Computed values

Hg4SSeTe2 [I-42m], +2.4% [110] uniaxial strain
functional: PBEsol
lowest ω$_{opt}$(Γ) (< 0 if imaginary): 17.45 1/cm

Ti$_{3}$Ir$_{2}$NiAl$_{3}$ [P$\bar{6}$2m, #189], +4.5% (0001) biaxial strain, out-of-plane dimension fixed
functional: MACE-MPA-0 (machine-learned potential)
lowest ω$_{opt}$(Γ) (< 0 if imaginary): 58.82 1/cm

Nb$_{2}$TaMo [Cmm2, #35]
functional: MACE-MPA-0 (machine-learned potential)
lowest ω$_{opt}$(Γ) (< 0 if imaginary): 75.31 1/cm

Ga$_{3}$P$_{2}$Bi [P3m1, #156]
functional: r2SCAN
remark: metallic, and in good metals electrons carry most of the heat; the lattice part leaves out scattering by electrons, so may be too high
lowest ω$_{opt}$(Γ) (< 0 if imaginary): 39.07 1/cm
directionally averaged lattice thermal conductivity κ$_{L}$ at 300 K: 9.605 W/m-K
300 K lattice thermal conductivity (LTC) transverse to the c axis: 11.62 W/m-K
mean κ$_{lat}$ of the monoisotopic crystal at T = 300 K: 9.741 W/m-K

ScZn$_{3}$AlO$_{6}$ [R3m, #160]
functional: PET-MAD-S 1.6+D3(BJ) (machine-learned potential)
lowest ω$_{opt}$(Γ) (< 0 if imaginary): 60.73 1/cm
directionally averaged lattice thermal conductivity κ$_{L}$ at 300 K: 21.87 W/m-K
300 K lattice thermal conductivity (LTC) transverse to the c axis: 27.35 W/m-K
c-axis component of the lattice thermal conductivity tensor at 300 K: 10.91 W/m-K
mean κ$_{lat}$ of the monoisotopic crystal at T = 300 K: 23.10 W/m-K

ZnCd$_{3}$Te$_{3}$Se [R3m, #160]
functional: r2SCAN
lowest ω$_{opt}$(Γ) (< 0 if imaginary): 37.31 1/cm

MgY2GeO6 [R-3]
functional: PET-OMat-S (machine-learned potential)
lowest ω$_{opt}$(Γ) (< 0 if imaginary): 102.2 1/cm

Ir2Rh2Cu [Cm]
functional: PET-OMAD-S (machine-learned potential)
lowest ω$_{opt}$(Γ) (< 0 if imaginary): 148.5 1/cm

Ti$_{2}$CuGe [P4/mmm, #123], (001)-plane biaxial strain: -1%
functional: HSE06
lowest ω$_{opt}$(Γ) (< 0 if imaginary): 133.2 1/cm

Au$_{2}$WS$_{4}$ [I$\bar{4}$2m, #121]
functional: optB88-vdW
lowest ω$_{opt}$(Γ) (< 0 if imaginary): 31.41 1/cm

Ti$_{2}$NiAu [P4mm, #99]
functional: LDA
lowest ω$_{opt}$(Γ) (< 0 if imaginary): 132.6 1/cm

V$_{2}$Co [I4/mcm, #140], same cell size and shape as Ta$_{2}$Co
functional: r2SCAN
lowest ω$_{opt}$(Γ) (< 0 if imaginary): 41.73 1/cm

Rb2FeBr4 [I4/mmm]
functional: r2SCAN
remark: not the ground state
lowest ω$_{opt}$(Γ) (< 0 if imaginary): 44.95 1/cm

Cd4Hg2S4TeSe [P1], +1.5% biaxial strain in the (001) plane
functional: Stillinger-Weber (force field)
lowest ω$_{opt}$(Γ) (< 0 if imaginary): 63.10 1/cm

CdZn5Se6 [P-4m2]
functional: r2SCAN
lowest ω$_{opt}$(Γ) (< 0 if imaginary): 38.30 1/cm
directionally averaged lattice thermal conductivity κ$_{L}$ at 300 K: 8.348 W/m-K
300 K lattice thermal conductivity (LTC) transverse to the c axis: 9.495 W/m-K
c-axis component of the lattice thermal conductivity tensor at 300 K: 6.053 W/m-K
mean κ$_{lat}$ of the monoisotopic crystal at T = 300 K: 8.650 W/m-K
measured: CdZn5Se6 (alloy, F-43m): thermal conductivity 3.946 W/(m K) (295 K, photopyroelectric diffusivity and effusivity)

SrYZn$_{4}$ [Immm, #71]
functional: HSE06
lowest ω$_{opt}$(Γ) (< 0 if imaginary): -39.28 1/cm

KLi$_{2}$BN$_{2}$ [I4/mmm, #139]
functional: PET-OMAD-S+D3(BJ) (machine-learned potential)
lowest ω$_{opt}$(Γ) (< 0 if imaginary): 155.2 1/cm
directionally averaged lattice thermal conductivity κ$_{L}$ at 300 K: 6.814 W/m-K
300 K lattice thermal conductivity (LTC) transverse to the c axis: 7.653 W/m-K
c-axis component of the lattice thermal conductivity tensor at 300 K: 5.135 W/m-K
mean κ$_{lat}$ of the monoisotopic crystal at T = 300 K: 6.914 W/m-K

thortveitite (Sc$_{2}$Si$_{2}$O$_{7}$) [C2/m, #12], (100)-plane biaxial strain: +1.5%
functional: PBEsol
lowest ω$_{opt}$(Γ) (< 0 if imaginary): 138.2 1/cm
direction-averaged optical dielectric constant: 3.594
directionally averaged long-wavelength refractive index: 1.896
measured: unstrained Sc2Si2O7 (C2/m): refractive index 1.785 (at 589 nm, middle principal value)

Pt$_{2}$AuCu [P4/mmm, #123], same cell size and shape as Ni$_{2}$AuCu
functional: EAM (force field)
lowest ω$_{opt}$(Γ) (< 0 if imaginary): 113.6 1/cm

HgSe [R3m, #160]
functional: Stillinger-Weber (force field)
lowest ω$_{opt}$(Γ) (< 0 if imaginary): 21.94 1/cm

GeSi$_{5}$ [I$\bar{4}$m2, #119], P = 1 GPa
functional: r2SCAN
lowest ω$_{opt}$(Γ) (< 0 if imaginary): 115.5 1/cm
directionally averaged lattice thermal conductivity κ$_{L}$ at 300 K: 69.55 W/m-K
300 K lattice thermal conductivity (LTC) transverse to the c axis: 74.98 W/m-K
mean κ$_{lat}$ of the monoisotopic crystal at T = 300 K: 77.53 W/m-K

Y$_{3}$AlO [Pm$\bar{3}$m, #221]
functional: WC
lowest ω$_{opt}$(Γ) (< 0 if imaginary): 149.1 1/cm

HfSc3Ta4Ga4 [I4mm], -1.5% uniaxial strain along [100]
functional: SevenNet-0 (machine-learned potential)
lowest ω$_{opt}$(Γ) (< 0 if imaginary): 22.14 1/cm

ScRhTe [F-43m]
functional: r2SCAN
lowest ω$_{opt}$(Γ) (< 0 if imaginary): 168.5 1/cm